Relaxed structures from a DFT study of I on S's site in Sb2S3 (Pnma)

They can include metastable forms and reference structures, such as a clean host or a free molecule. Learned potentials proposed many of the starting structures, and made any amorphous part.

A periodic cell (IS35Sb24, charge +1), relaxed in r2SCAN+rVV10:
60
Lattice="0 0 -11.2231 0 -11.4668 0 -11.522 0 0" pbc="T T T"
Sb -7.656 -10.312 -11.194
Sb -3.881 -10.309 -11.197
Sb -0.009 -10.251 -11.134
Sb -1.921 -6.852 -10.474
Sb -9.597 -6.849 -10.476
Sb -5.758 -6.797 -10.299
S -9.619 -1.448 -10.224
S -5.786 -1.439 -10.222
S -1.95 -1.45 -10.225
S -9.596 -9.113 -9.465
S -5.765 -9.125 -9.487
S -1.932 -9.112 -9.458
Sb -0.018 -2.567 -8.974
Sb -7.698 -2.547 -8.969
Sb -3.86 -2.547 -8.969
S -11.521 -6.142 -8.769
S -7.665 -6.22 -8.67
S -3.854 -6.221 -8.668
S -7.685 -0.551 -7.409
S -3.856 -0.551 -7.411
S -0.009 -0.586 -7.44
Sb -11.501 -8.172 -7.302
Sb -7.68 -8.278 -7.118
Sb -3.808 -8.28 -7.124
S -9.596 -3.532 -6.677
S -1.924 -3.537 -6.683
S -5.759 -3.469 -6.642
S -9.589 -7.126 -5.965
S -1.898 -7.143 -5.957
S -5.743 -7.164 -5.9
Sb -9.593 -1.277 -5.697
Sb -1.949 -1.282 -5.706
Sb -5.772 -1.21 -5.652
Sb -11.511 -4.616 -4.893
Sb -7.655 -4.598 -4.896
Sb -3.846 -4.6 -4.894
I -0.028 -10.154 -4.616
S -7.696 -9.963 -4.501
S -3.869 -9.967 -4.498
S -0.002 -2.357 -3.914
S -7.683 -2.329 -3.91
S -3.843 -2.331 -3.909
Sb -5.781 -8.895 -3.302
S -9.58 -5.245 -3.135
S -5.751 -5.237 -3.126
S -1.923 -5.244 -3.135
Sb -9.4 -8.788 -2.997
Sb -2.16 -8.788 -3.004
S -9.596 -10.91 -1.702
S -5.768 -10.933 -1.741
S -1.942 -10.908 -1.703
Sb -9.584 -3.217 -1.635
Sb -5.744 -3.215 -1.625
Sb -1.906 -3.216 -1.636
S -7.707 -8.046 -1.04
S -3.832 -8.044 -1.031
S -0.003 -7.996 -0.969
S -11.502 -4.312 -0.367
S -7.659 -4.305 -0.343
S -3.822 -4.305 -0.343

A periodic cell (IS35Sb24, charge -1), relaxed in r2SCAN+rVV10 with forces of up to 0.13 eV/Å left:
60
Lattice="0 0 -11.2231 0 -11.4668 0 -11.522 0 0" pbc="T T T"
Sb -1.897 -6.934 -10.505
Sb -9.59 -6.91 -10.446
Sb -5.756 -6.887 -10.367
S -1.943 -1.555 -10.153
S -9.63 -1.492 -10.184
S -5.797 -1.523 -10.168
S -1.858 -9.133 -9.363
S -9.603 -9.08 -9.256
S -5.784 -9.129 -9.343
Sb -11.516 -2.631 -8.902
Sb -7.716 -2.614 -8.927
Sb -3.874 -2.644 -8.891
S -3.838 -6.231 -8.675
S -0.01 -6.144 -8.663
S -7.649 -6.21 -8.621
S -7.676 -0.572 -7.421
S -3.853 -0.595 -7.426
S -0.01 -0.595 -7.427
Sb -3.82 -8.331 -7.326
Sb -11.417 -8.215 -7.331
Sb -7.732 -8.329 -7.233
S -1.923 -3.517 -6.654
S -9.596 -3.488 -6.62
S -5.768 -3.459 -6.617
S -9.568 -7.167 -5.892
S -5.696 -7.141 -5.948
S -2.017 -7.108 -5.934
Sb -1.924 -1.257 -5.683
Sb -9.546 -1.162 -5.66
Sb -5.747 -1.186 -5.627
Sb -11.469 -4.572 -4.883
Sb -7.691 -4.558 -4.897
Sb -3.848 -4.572 -4.828
S -7.726 -10.102 -4.689
S -3.89 -10.041 -4.607
I -0.077 -10.154 -4.522
S -7.682 -2.285 -3.9
S -3.851 -2.279 -3.87
S -0.011 -2.312 -3.897
Sb -5.487 -8.396 -3.71
Sb -2.605 -8.07 -3.59
Sb -9.309 -8.94 -3.295
S -9.589 -5.2 -3.118
S -5.777 -5.17 -3.099
S -1.905 -5.146 -3.103
S -9.529 -10.956 -1.744
S -5.728 -10.867 -1.735
S -1.956 -10.935 -1.679
Sb -9.588 -3.182 -1.581
Sb -5.745 -3.151 -1.557
Sb -1.902 -3.115 -1.516
S -11.494 -7.989 -0.914
S -7.711 -8.014 -0.898
S -3.829 -8.031 -0.804
S -11.503 -4.308 -0.345
S -7.67 -4.302 -0.333
S -3.827 -4.301 -0.333
Sb -3.845 -10.408 -0.083
Sb -7.563 -10.342 -0.079
Sb -0.11 -10.319 -0.095

A periodic cell (IS35Sb24, atomic moments summing to 0.5 μB), relaxed in r2SCAN+rVV10 with forces of up to 0.12 eV/Å left:
60
Lattice="0 0 -11.2231 0 -11.4668 0 -11.522 0 0" pbc="T T T"
Sb -7.642 -10.269 -11.2
Sb -1.939 -6.882 -10.5
Sb -9.64 -6.849 -10.422
Sb -5.738 -6.808 -10.311
S -9.611 -1.457 -10.218
S -1.927 -1.475 -10.193
S -5.785 -1.446 -10.222
S -9.588 -9.084 -9.37
S -5.809 -9.084 -9.38
S -1.906 -9.118 -9.44
Sb -11.517 -2.605 -8.968
Sb -7.685 -2.557 -8.979
Sb -3.864 -2.574 -8.967
S -0.016 -6.158 -8.692
S -7.672 -6.167 -8.614
S -3.837 -6.214 -8.643
S -11.509 -0.612 -7.434
S -3.856 -0.576 -7.424
S -7.67 -0.547 -7.423
Sb -11.428 -8.23 -7.307
Sb -3.88 -8.308 -7.196
Sb -7.695 -8.247 -7.206
S -9.574 -3.538 -6.665
S -1.917 -3.544 -6.69
S -5.755 -3.479 -6.638
S -9.61 -7.154 -5.919
S -5.725 -7.191 -5.879
S -1.971 -7.182 -5.895
Sb -9.594 -1.25 -5.701
Sb -1.94 -1.297 -5.694
Sb -5.768 -1.214 -5.672
Sb -11.455 -4.602 -4.924
Sb -7.643 -4.588 -4.904
Sb -3.829 -4.622 -4.857
I -11.481 -10.205 -4.597
S -3.883 -10.06 -4.572
S -7.686 -9.968 -4.486
S -11.513 -2.337 -3.942
S -7.658 -2.332 -3.896
S -3.829 -2.331 -3.895
Sb -2.367 -8.336 -3.502
Sb -5.721 -8.878 -3.38
S -9.574 -5.22 -3.137
S -5.739 -5.233 -3.109
S -1.889 -5.188 -3.123
Sb -9.39 -8.801 -3.03
S -9.573 -10.902 -1.693
S -5.745 -10.895 -1.733
S -1.979 -10.766 -1.738
Sb -9.572 -3.196 -1.617
Sb -5.74 -3.188 -1.64
Sb -1.894 -3.163 -1.596
S -7.707 -8.011 -1.01
S -3.886 -7.955 -0.864
S -11.503 -7.938 -0.931
S -11.49 -4.305 -0.36
S -7.659 -4.29 -0.354
S -3.808 -4.283 -0.344
Sb -3.812 -10.294 -0.044
Sb -0.137 -10.253 -0.046

A periodic cell (IS35Sb24, charge +1), relaxed in r2SCAN+rVV10 with forces of up to 0.10 eV/Å left:
60
Lattice="0 0 -11.2231 0 -11.4668 0 -11.522 0 0" pbc="T T T"
Sb -3.84 -10.252 -11.21
Sb -7.69 -10.248 -11.204
Sb -5.75 -6.941 -10.566
Sb -9.475 -6.758 -10.188
Sb -2.017 -6.752 -10.183
S -9.664 -1.395 -10.222
S -5.785 -1.429 -10.19
S -1.917 -1.403 -10.22
S -5.753 -9.165 -9.48
S -9.616 -9.109 -9.449
S -1.891 -9.101 -9.441
Sb -0.023 -2.527 -8.968
Sb -7.705 -2.507 -8.929
Sb -3.86 -2.513 -8.925
S -7.612 -6.231 -8.578
S -3.891 -6.221 -8.577
S -11.51 -6.188 -8.536
S -7.714 -0.512 -7.407
S -3.838 -0.517 -7.405
S -0.015 -0.545 -7.396
Sb -11.505 -8.349 -7.207
Sb -7.628 -8.343 -7.151
Sb -3.85 -8.331 -7.155
S -5.769 -3.446 -6.715
S -9.598 -3.463 -6.645
S -1.93 -3.464 -6.644
S -9.555 -7.279 -5.885
S -1.91 -7.278 -5.881
S -5.739 -7.226 -5.87
Sb -9.62 -1.204 -5.657
Sb -5.779 -1.206 -5.672
Sb -1.932 -1.205 -5.658
Sb -11.521 -4.564 -4.905
Sb -7.675 -4.564 -4.888
Sb -3.839 -4.564 -4.888
S -7.636 -10.13 -4.584
S -3.922 -10.132 -4.588
S -0.021 -10.094 -4.605
S -7.67 -2.298 -3.913
S -3.869 -2.3 -3.915
S -0.005 -2.309 -3.905
Sb -9.561 -8.974 -3.463
Sb -1.993 -8.983 -3.453
Sb -5.771 -8.959 -3.276
S -9.583 -5.198 -3.154
S -1.933 -5.198 -3.154
S -5.758 -5.216 -3.123
S -1.921 -10.955 -1.774
S -9.599 -10.945 -1.777
S -5.759 -10.944 -1.714
Sb -9.584 -3.187 -1.613
Sb -5.75 -3.206 -1.604
Sb -1.924 -3.184 -1.615
I -11.519 -7.712 -1.236
S -7.674 -7.964 -0.953
S -3.834 -7.969 -0.959
S -11.512 -4.256 -0.343
S -7.673 -4.292 -0.324
S -3.818 -4.293 -0.326
Sb 0.001 -10.401 -0.094

A periodic cell (IS35Sb24, charge -1), relaxed in r2SCAN+rVV10 with forces of up to 0.12 eV/Å left:
60
Lattice="0 0 -11.2231 0 -11.4668 0 -11.522 0 0" pbc="T T T"
Sb -5.768 -6.862 -10.524
Sb -9.473 -6.802 -10.262
Sb -1.992 -6.796 -10.237
S -5.792 -1.451 -10.15
S -1.922 -1.473 -10.181
S -9.575 -1.44 -10.094
S -5.672 -9.151 -9.47
S -9.561 -9.081 -9.355
S -1.863 -9.064 -9.349
Sb -7.599 -2.721 -8.966
Sb -3.888 -2.558 -8.751
Sb -0.115 -2.584 -8.776
S -7.546 -6.264 -8.605
S -11.477 -6.183 -8.571
S -3.828 -6.172 -8.562
S -7.734 -0.592 -7.438
S -3.813 -0.473 -7.424
S 0.001 -0.522 -7.405
Sb -11.5 -8.38 -7.344
Sb -7.589 -8.429 -7.267
Sb -3.777 -8.311 -7.221
S -5.701 -3.41 -6.789
S -1.934 -3.408 -6.731
S -9.622 -3.505 -6.635
S -9.492 -7.332 -5.967
S -1.846 -7.298 -5.875
S -5.703 -7.244 -5.883
Sb -9.567 -1.235 -5.662
Sb -5.841 -1.196 -5.683
Sb -1.95 -1.198 -5.651
Sb -11.414 -4.63 -4.755
Sb -7.74 -4.629 -4.785
Sb -3.86 -4.591 -4.757
S -11.478 -10.076 -4.583
S -7.585 -10.102 -4.638
S -3.908 -10.118 -4.608
S -7.646 -2.273 -4.001
S -3.86 -2.272 -3.959
S -0.01 -2.313 -3.915
Sb -9.526 -8.797 -3.626
Sb -5.733 -8.874 -3.452
Sb -1.935 -8.93 -3.5
S -9.539 -5.176 -3.147
S -5.773 -5.182 -3.063
S -1.953 -5.18 -3.084
S -2.022 -11.079 -1.976
S -9.377 -10.905 -1.909
S -5.731 -10.86 -1.713
Sb -1.996 -3.151 -1.477
Sb -5.8 -3.194 -1.365
I -11.48 -7.79 -1.265
Sb -10.1 -2.355 -1.22
S -3.753 -7.951 -0.98
S -7.634 -7.904 -0.916
Sb -0.007 -11.312 -0.462
S -3.828 -4.334 -0.269
S -0.046 -4.182 -0.321
S -7.51 -4.346 -0.115
Sb -7.669 -10.229 -0.042
Sb -3.806 -10.221 -0.048

A periodic cell (IS35Sb24, atomic moments summing to 0.5 μB), relaxed in r2SCAN+rVV10 with forces of up to 0.14 eV/Å left:
60
Lattice="0 0 -11.2231 0 -11.4668 0 -11.522 0 0" pbc="T T T"
Sb -7.697 -10.246 -11.205
Sb -3.831 -10.249 -11.217
Sb -5.75 -6.925 -10.54
Sb -9.501 -6.808 -10.248
Sb -1.998 -6.798 -10.245
S -9.637 -1.393 -10.212
S -5.786 -1.426 -10.197
S -1.957 -1.4 -10.194
S -5.754 -9.161 -9.482
S -9.609 -9.129 -9.435
S -1.906 -9.107 -9.417
Sb -0.021 -2.521 -8.999
Sb -7.678 -2.553 -8.936
Sb -3.885 -2.553 -8.94
S -11.507 -6.186 -8.583
S -7.618 -6.23 -8.615
S -3.888 -6.218 -8.609
S -7.695 -0.537 -7.418
S -3.854 -0.538 -7.412
S -0.01 -0.529 -7.405
Sb -11.5 -8.319 -7.212
Sb -7.641 -8.323 -7.166
Sb -3.829 -8.315 -7.175
S -9.596 -3.46 -6.638
S -5.763 -3.462 -6.648
S -1.93 -3.459 -6.637
S -9.556 -7.25 -5.895
S -5.737 -7.212 -5.877
S -1.906 -7.245 -5.891
Sb -9.613 -1.191 -5.683
Sb -5.774 -1.195 -5.66
Sb -1.933 -1.19 -5.682
Sb -11.52 -4.546 -4.878
Sb -7.673 -4.546 -4.87
Sb -3.852 -4.548 -4.881
S -7.639 -10.128 -4.59
S -3.921 -10.136 -4.597
S -0.015 -10.067 -4.595
S -7.674 -2.279 -3.894
S -3.862 -2.282 -3.895
S -0.003 -2.28 -3.903
Sb -9.572 -8.965 -3.414
Sb -1.98 -8.982 -3.411
Sb -5.769 -8.966 -3.323
S -9.58 -5.158 -3.134
S -5.757 -5.205 -3.106
S -1.936 -5.146 -3.141
S -9.587 -10.981 -1.793
S -1.935 -10.992 -1.793
S -5.756 -10.935 -1.718
Sb -5.754 -3.182 -1.605
Sb -9.58 -3.143 -1.599
Sb -1.92 -3.13 -1.617
I -0.004 -7.591 -1.365
S -7.678 -7.97 -0.959
S -3.828 -7.968 -0.961
S -7.675 -4.271 -0.317
S -3.815 -4.262 -0.327
S -11.511 -4.182 -0.305
Sb -11.518 -10.637 -0.102

A periodic cell (IS35Sb24, charge +1), relaxed in r2SCAN+rVV10:
60
Lattice="0 0 -11.2231 0 -11.4668 0 -11.522 0 0" pbc="T T T"
Sb -9.46 -6.968 -10.661
Sb -2.056 -6.974 -10.673
Sb -5.755 -6.868 -10.363
S -9.598 -1.389 -10.202
S -5.782 -1.442 -10.181
S -1.968 -1.391 -10.203
S -9.612 -9.154 -9.529
S -5.757 -9.176 -9.461
S -1.909 -9.157 -9.534
Sb -7.704 -2.532 -8.916
Sb -3.853 -2.531 -8.914
Sb -0.018 -2.427 -8.932
S -7.685 -6.27 -8.719
S -3.826 -6.273 -8.725
I -11.519 -5.952 -8.538
S -7.694 -0.525 -7.386
S -3.849 -0.523 -7.386
S -0.013 -0.463 -7.361
Sb -7.667 -8.332 -7.23
Sb -3.814 -8.334 -7.229
Sb -11.496 -8.487 -6.808
S -5.761 -3.452 -6.642
S -9.612 -3.418 -6.622
S -1.912 -3.42 -6.62
S -5.737 -7.248 -5.964
S -9.537 -7.251 -5.823
S -1.929 -7.248 -5.83
Sb -9.592 -1.173 -5.624
Sb -5.774 -1.192 -5.64
Sb -1.951 -1.17 -5.629
Sb -7.675 -4.555 -4.87
Sb -3.838 -4.556 -4.869
Sb -11.517 -4.535 -4.838
S -7.692 -10.081 -4.566
S -3.872 -10.079 -4.564
S -0.019 -9.99 -4.54
S -7.673 -2.289 -3.896
S -3.857 -2.293 -3.893
S -0.004 -2.275 -3.851
Sb -5.782 -8.965 -3.381
Sb -2.006 -8.911 -3.254
Sb -9.545 -8.916 -3.246
S -9.589 -5.193 -3.108
S -5.757 -5.219 -3.129
S -1.919 -5.191 -3.106
S -9.604 -10.969 -1.776
S -1.924 -10.965 -1.778
S -5.766 -10.931 -1.759
Sb -9.585 -3.165 -1.597
Sb -5.746 -3.222 -1.576
Sb -1.907 -3.161 -1.597
S -11.519 -8.037 -1.072
S -7.667 -8.034 -1.019
S -3.859 -8.034 -1.02
S -7.672 -4.308 -0.314
S -3.811 -4.302 -0.314
S -11.503 -4.231 -0.343
Sb -7.699 -10.329 -0.011
Sb -3.834 -10.332 -0.011
Sb -0.007 -10.288 -0.012

A periodic cell (IS35Sb24, charge -1), relaxed in r2SCAN+rVV10 with forces of up to 0.16 eV/Å left:
60
Lattice="0 0 -11.2231 0 -11.4668 0 -11.522 0 0" pbc="T T T"
Sb -9.375 -6.923 -10.602
Sb -2.084 -6.879 -10.561
Sb -5.685 -6.878 -10.295
S -9.575 -1.369 -10.207
S -5.767 -1.442 -10.177
S -1.953 -1.392 -10.208
S -9.62 -9.178 -9.662
S -1.852 -9.163 -9.687
S -5.774 -9.222 -9.55
Sb -3.845 -2.59 -8.953
Sb -0.004 -2.496 -9.019
Sb -7.691 -2.546 -8.948
S -7.669 -6.263 -8.726
S -3.785 -6.334 -8.737
I -11.471 -6.006 -8.533
S -7.678 -0.564 -7.384
S -3.836 -0.571 -7.418
S -11.491 -0.523 -7.371
Sb -7.715 -8.269 -6.964
Sb -0.579 -9.006 -6.766
Sb -3.55 -8.713 -6.849
S -5.728 -3.488 -6.679
S -9.6 -3.456 -6.603
S -1.897 -3.432 -6.645
S -5.779 -7.184 -5.875
S -1.974 -7.134 -5.778
S -9.398 -7.105 -5.674
Sb -1.915 -1.144 -5.716
Sb -5.774 -1.251 -5.634
Sb -9.529 -1.219 -5.574
Sb -7.736 -4.714 -4.894
Sb -3.857 -4.561 -4.881
Sb -0.013 -4.544 -4.873
S -7.657 -10.054 -4.621
S -3.869 -10.044 -4.601
S -0.058 -10.02 -4.487
S -11.501 -2.283 -3.873
S -7.653 -2.32 -3.91
S -3.853 -2.296 -3.899
Sb -5.792 -8.853 -3.453
Sb -9.521 -8.81 -3.32
Sb -1.92 -8.838 -3.076
S -9.594 -5.164 -3.092
S -5.739 -5.212 -3.113
S -1.907 -5.145 -3.092
S -9.563 -10.937 -1.889
S -5.729 -10.89 -1.851
S -1.973 -10.966 -1.829
Sb -5.739 -3.175 -1.638
Sb -9.544 -3.086 -1.644
Sb -1.888 -3.097 -1.621
S 0.001 -8.048 -1.247
S -7.662 -7.996 -1.083
S -3.842 -7.998 -1.049
S -11.469 -4.155 -0.358
S -3.797 -4.238 -0.356
S -7.66 -4.256 -0.347
Sb -11.483 -10.256 -0.104
Sb -7.687 -10.282 -0.084
Sb -3.889 -10.291 -0.035

A periodic cell (IS71Sb48, charge +1), relaxed in r2SCAN+rVV10:
120
Lattice="0 11.4668 -11.2231 0 -11.4668 -11.2231 -11.522 0 -11.2231" pbc="T T T"
Sb -11.519 2.957 -29.222
Sb -9.586 -1.186 -28.082
S -7.673 1.419 -26.984
S -7.671 -2.3 -26.34
Sb -9.524 2.575 -25.66
S -9.595 -5.209 -25.558
S -9.607 6.263 -25.545
S -9.618 0.509 -24.23
S -5.739 0.527 -24.222
Sb -9.603 -3.174 -24.051
Sb -5.767 -3.207 -24.03
S -7.691 3.43 -23.481
S -7.692 -4.294 -22.765
S -7.678 7.182 -22.761
Sb -3.822 1.134 -22.46
Sb -7.671 1.166 -22.478
Sb -9.448 -6.957 -21.889
Sb -9.616 4.568 -21.704
Sb -5.82 4.583 -21.638
S -9.583 -1.397 -21.419
S -5.765 -1.441 -21.4
S -1.927 -1.426 -21.402
S -9.595 10.04 -21.401
S -9.61 -9.149 -20.766
S -1.912 2.319 -20.766
S -9.601 2.3 -20.719
S -5.779 2.291 -20.707
Sb -7.691 -2.523 -20.132
Sb -3.845 -2.53 -20.136
Sb -7.674 8.935 -20.138
S -7.662 -6.272 -19.975
S -3.855 5.195 -19.974
S -3.821 -6.247 -19.921
S -11.52 5.219 -19.948
S -7.696 5.218 -19.922
I -11.521 -5.949 -19.735
S -7.683 -0.505 -18.612
S -3.84 -0.513 -18.609
S 0 -0.511 -18.604
S -7.68 10.953 -18.61
Sb -7.677 -8.298 -18.463
Sb -3.842 3.169 -18.463
Sb -7.687 3.169 -18.412
S -5.773 -3.436 -17.854
S -9.602 8.023 -17.85
S -5.75 8.03 -17.854
S -9.613 -3.404 -17.845
S -1.921 -3.444 -17.849
S -5.778 -7.207 -17.176
S -1.919 -7.18 -17.159
S -9.602 4.287 -17.16
S -5.742 4.26 -17.175
S -9.564 -7.236 -17.059
S -1.956 4.23 -17.061
Sb -5.768 -1.172 -16.86
Sb -1.935 -1.185 -16.858
Sb -5.754 10.295 -16.861
Sb -9.594 -1.15 -16.848
Sb -3.845 -4.568 -16.092
Sb -0.001 -4.563 -16.084
Sb -7.686 -4.544 -16.082
Sb -7.679 6.898 -16.092
Sb -3.84 6.923 -16.082
S -3.833 -10.034 -15.817
S -11.521 1.444 -15.785
S -7.688 1.433 -15.818
S -3.848 1.42 -15.761
S 0.001 1.488 -15.764
S -7.679 -2.284 -15.091
S -3.85 -2.3 -15.116
S 0.001 -2.299 -15.088
S -3.842 9.182 -15.09
Sb -5.755 -8.947 -14.566
Sb -5.768 2.521 -14.566
Sb -1.917 -8.925 -14.542
Sb -9.606 2.542 -14.542
Sb -1.999 2.576 -14.438
S -5.77 -5.22 -14.34
S -1.928 -5.209 -14.335
S -5.754 6.247 -14.34
S -1.917 6.263 -14.322
S -1.934 -10.943 -13.005
S -9.589 0.525 -13.005
S -5.784 0.527 -13
S -1.905 0.511 -13.007
Sb -9.6 -3.183 -12.801
Sb -5.756 -3.206 -12.808
Sb -1.922 -3.173 -12.828
Sb -1.924 8.284 -12.802
S 0.001 -8.026 -12.291
S -3.829 3.432 -12.259
S -3.866 -8.038 -12.235
S -7.654 3.43 -12.233
S 0.001 3.445 -12.234
S -0.001 -4.237 -11.575
S -3.83 -4.294 -11.543
S -3.844 7.183 -11.537
S 0 7.195 -11.532
Sb -0.002 -10.28 -11.252
Sb -3.855 1.167 -11.256
Sb -7.702 1.134 -11.238
Sb -0.002 1.175 -11.237
Sb -2.07 -6.958 -10.67
Sb -1.901 4.569 -10.48
Sb -5.695 4.584 -10.415
S -5.756 -1.441 -10.178
S -1.939 -1.396 -10.198
S -5.742 2.293 -9.483
S -1.921 2.3 -9.498
Sb -3.829 -2.523 -8.91
Sb 0 -2.431 -8.92
Sb 0 8.947 -8.919
S -3.837 -0.505 -7.389
S 0.001 -0.451 -7.368
Sb -3.832 3.168 -7.19
Sb 0.001 3.191 -7.205
S -1.911 -3.405 -6.62
Sb -1.927 -1.15 -5.625
Sb -0.001 -4.534 -4.843
S 0 -2.273 -3.858

A periodic cell (IS71Sb48, charge -1), relaxed in r2SCAN+rVV10:
120
Lattice="0 11.4668 -11.2231 0 -11.4668 -11.2231 -11.522 0 -11.2231" pbc="T T T"
S -11.521 -0.531 -29.819
Sb -9.553 -1.208 -28.044
Sb -11.52 -4.566 -27.299
S -7.635 1.4 -26.993
S -11.514 -2.3 -26.317
S -7.677 -2.296 -26.324
Sb -9.488 2.635 -25.757
S -9.615 -5.216 -25.534
S -9.606 6.284 -25.501
S -9.633 0.509 -24.285
S -5.708 0.519 -24.242
Sb -9.617 -3.159 -24.061
Sb -5.794 -3.162 -23.998
S -11.471 -8.061 -23.583
S -7.697 3.409 -23.543
S -7.713 -4.269 -22.746
S -11.52 7.222 -22.736
S -7.679 7.203 -22.749
Sb -11.436 1.132 -22.52
Sb -7.615 1.177 -22.492
Sb -3.829 1.184 -22.431
Sb -9.499 -6.981 -21.842
Sb -9.496 4.558 -21.65
Sb -5.746 4.579 -21.559
S -9.61 -1.394 -21.397
S -5.79 -1.439 -21.36
S -1.93 -1.433 -21.382
S -9.585 10.04 -21.369
S -9.638 -9.182 -20.774
S -5.801 2.234 -20.761
S -9.598 2.259 -20.783
S -1.887 2.329 -20.845
Sb -3.859 -2.555 -20.114
Sb -7.71 -2.536 -20.116
Sb -7.672 8.915 -20.116
S -3.87 5.114 -19.965
S -11.48 5.207 -19.96
S -7.67 -6.271 -19.947
S -3.825 -6.253 -19.918
S -7.681 5.176 -19.878
I -11.518 -6.007 -19.688
S -7.72 -0.534 -18.575
S -3.851 -0.527 -18.599
S -7.661 10.932 -18.593
Sb -7.698 -8.252 -18.269
Sb -7.701 3.144 -18.192
S -5.774 -3.442 -17.874
S -1.927 -3.438 -17.857
Sb -0.528 2.541 -17.876
Sb -3.456 2.604 -17.942
S -9.602 8.021 -17.853
S -9.641 -3.436 -17.791
S -5.745 7.993 -17.824
S -1.907 -7.178 -17.189
S -5.682 -7.189 -17.147
S -9.674 4.309 -17.13
S -5.967 4.302 -16.958
S -9.318 -7.12 -16.889
Sb -1.927 -1.166 -16.894
S -2.007 4.339 -16.934
Sb -9.617 -1.171 -16.797
Sb -5.817 -1.213 -16.813
Sb -5.746 10.27 -16.847
Sb -7.772 -4.625 -16.057
Sb -3.887 -4.565 -16.083
Sb -7.645 6.856 -16.073
Sb -3.843 6.908 -16.04
S -3.827 -10.037 -15.836
S -7.702 1.419 -15.817
S -3.869 1.427 -15.695
S -0.035 1.419 -15.667
S -7.691 -2.285 -15.073
S -3.872 -2.304 -15.095
S -3.851 9.174 -15.055
Sb -5.863 2.664 -14.662
Sb -5.728 -8.942 -14.55
Sb -1.924 -8.944 -14.498
Sb -9.666 2.546 -14.444
S -5.765 -5.237 -14.312
S -1.931 -5.204 -14.337
S -5.779 6.271 -14.286
S -1.934 6.28 -14.259
Sb -1.933 2.641 -14.177
S -1.947 -10.948 -13.008
S -9.566 0.493 -13.017
S -1.943 0.478 -12.999
S -5.78 0.573 -13.021
Sb -5.765 -3.19 -12.844
Sb -1.917 -3.159 -12.85
Sb -9.591 -3.144 -12.768
Sb -1.937 8.324 -12.77
S -3.805 3.429 -12.276
S -0.027 3.414 -12.302
S -3.865 -8.009 -12.234
S -7.687 3.443 -12.233
S -3.822 -4.256 -11.56
S -0.009 -4.216 -11.568
S -3.867 7.215 -11.515
Sb -7.721 1.141 -11.268
Sb -3.926 1.163 -11.259
Sb -0.031 -10.254 -11.207
Sb -2.165 -6.837 -10.525
Sb -1.887 4.537 -10.466
Sb -5.751 4.599 -10.343
S -5.744 -1.452 -10.16
S -1.947 -1.405 -10.19
S -5.732 2.283 -9.514
S -1.902 2.299 -9.482
Sb -3.827 -2.574 -8.946
Sb -0.015 -2.466 -8.929
Sb -0.003 8.915 -8.931
S -3.831 -0.557 -7.382
S -0.018 -0.482 -7.346
Sb -3.806 3.143 -7.192
Sb -0.006 3.183 -7.218
S -1.918 -3.437 -6.563
Sb -1.932 -1.149 -5.618
Sb -0.036 -4.546 -4.835
S -0.014 1.45 -4.542
S -0.016 -2.288 -3.827

A periodic cell (IS35Sb24, charge -1), relaxed in r2SCAN+rVV10 with forces of up to 0.16 eV/Å left:
60
Lattice="0 0 -11.2231 0 -11.4668 0 -11.522 0 0" pbc="T T T"
Sb -2.003 -7.002 -10.719
Sb -9.454 -6.998 -10.574
Sb -5.735 -6.885 -10.265
S -9.609 -1.474 -10.193
S -5.788 -1.507 -10.183
S -1.982 -1.415 -10.203
S -1.935 -9.204 -9.651
S -9.665 -9.186 -9.48
S -5.639 -9.164 -9.317
Sb -7.709 -2.632 -8.944
Sb -3.849 -2.588 -8.938
Sb -0.036 -2.507 -8.932
S -3.738 -6.268 -8.654
S -7.694 -6.274 -8.625
I -0.032 -5.997 -8.502
S -7.695 -0.621 -7.427
S -3.854 -0.556 -7.416
S -0.001 -0.509 -7.385
Sb -7.645 -8.397 -7.249
Sb -3.75 -8.341 -7.204
Sb -0.332 -8.754 -6.73
S -5.754 -3.504 -6.667
S -9.633 -3.466 -6.645
S -1.921 -3.419 -6.624
S -5.75 -7.302 -5.946
S -9.477 -7.339 -5.804
S -1.976 -7.16 -5.707
Sb -5.758 -1.247 -5.668
Sb -1.923 -1.109 -5.665
Sb -9.552 -1.224 -5.629
Sb -3.857 -4.551 -4.888
Sb -0.064 -4.541 -4.886
Sb -7.717 -4.669 -4.849
S -7.662 -10.223 -4.73
S -3.883 -10.093 -4.583
S -0.159 -10.021 -4.599
S -7.684 -2.353 -3.921
S -3.878 -2.293 -3.901
S -0.007 -2.282 -3.868
Sb -9.184 -8.568 -3.597
Sb -5.929 -8.933 -3.482
Sb -2.048 -8.921 -3.332
S -9.617 -5.209 -3.118
S -5.766 -5.236 -3.131
S -1.939 -5.151 -3.104
S -1.912 -10.971 -1.811
S -9.484 -10.87 -1.771
S -5.846 -10.898 -1.791
Sb -9.589 -3.156 -1.616
Sb -5.756 -3.215 -1.589
Sb -1.913 -3.121 -1.6
S -11.479 -7.988 -1.063
S -3.913 -8.012 -1.029
S -7.568 -7.996 -0.776
S -11.516 -4.229 -0.364
S -7.673 -4.331 -0.345
S -3.822 -4.303 -0.346
Sb -11.417 -10.286 -0.132
Sb -3.792 -10.309 -0.058
Sb -7.721 -10.377 -0.035
